According to r2SCAN+rVV10, a sheet of Sc3SbTe6 has an E_vac − E_VBM of 5.8 eV.

At the MACE-MPA-0 (machine-learned potential) level, a (1 1 0) slab of Pt (platinum) (film thickness 20.8 Å) shows a γ_surf of 2.1 J m-2. Experiment gives Pt (Fm-3m) a mean surface energy of 2.28 J/m² (solid at melting point).

At the PBE level, the (10-10) surface of GaAl5N6 (P31m) (14.1 Å film) shows an electron affinity χ of 3.0 eV.

At the SevenNet-l3i5+D3(BJ) (machine-learned potential) level, the (010) surface of Mg4Se3Te (Cm) (10.7 Å film) shows a γ_surf of 0.6 J m-2.

At the rev-vdW-DF2 level, trigonal Al1 Cu1 Ti1(11-20) surface (P3m1) (film thickness 6.9 Å) (remark: doubtful: it includes the strain energy of another functional's geometry) shows a γ_surf of 1.6 J m-2.

According to PBEsol, a nanosheet of ordered AlTe0.5Se0.5 has a unit-cell parameter a of 3.892 Å and a thickness t measured between outermost atomic centres of 5.031 Å.

According to PBEsol, monoclinic Al1 As3 Ga1 In1(0 1 0) surface (Cm) (film thickness 6.2 Å) has an E_vac − E_VBM of 5.1 eV.

According to rigid-ion Morse (force field), a (0 0 1) slab of monoclinic ScAlO3 (scandium aluminate) (C2/m) (film thickness 5.8 Å) has a γ_surf of 2.0 J m-2.

According to PBEsol, Mn-site Fe in rhombohedral MnS (manganese(II) sulfide) (R-3m) (1 in every 14 substituted) has a total spin moment m_s of the cell of 1 μ_B and a maximum site-projected spin moment of 3.925 μ_B.

According to rev-vdW-DF2, WC-type NbN (P-6m2) has a density of states N(E) averaged over approximately E_F ± 0.2 eV of 0.115 states/eV per atom.

According to MACE-MPA-0 (machine-learned potential), the neutral W vacancy in tetragonal Cu1 W1 (P4/mmm) (in-plane strain: -3% biaxial, plane: (001), cell size: 32 atoms, μ_W at the W-rich limit) has an E_f of 0.2 eV.

According to PBE, Lu2GaAlO6 (C2/m) has a conduction-band effective mass of 0.37 m_0.

According to r2SCAN, hexagonal Nb1 P3 Ta2(10-10) surface (P-62m) (film thickness 9.9 Å) has a γ_surf of 2.7 J m-2.

At the LDA level, trigonal ordered Ga0.5Al0.5N(11-20) surface (P3m1) (film thickness 4.8 Å) shows an E_vac − E_VBM of 5.7 eV.

At the PBEsol level, Ni2GeSi (Pmm2) shows a density of states N(E) averaged over approximately E_F ± 0.2 eV of 0.321 states/eV per atom and an average Fermi velocity of 5.725 10⁵ m/s.

At the PBEsol level, the (11-20) surface of CdZn4S5 (R3m) (5.8 Å film) shows a theoretical E_g (direct) of 2.426 eV. Experimentally, CdZn4S5 (alloy, F-43m) has a band gap of 3.25 eV (film, 190 nm, optical absorption).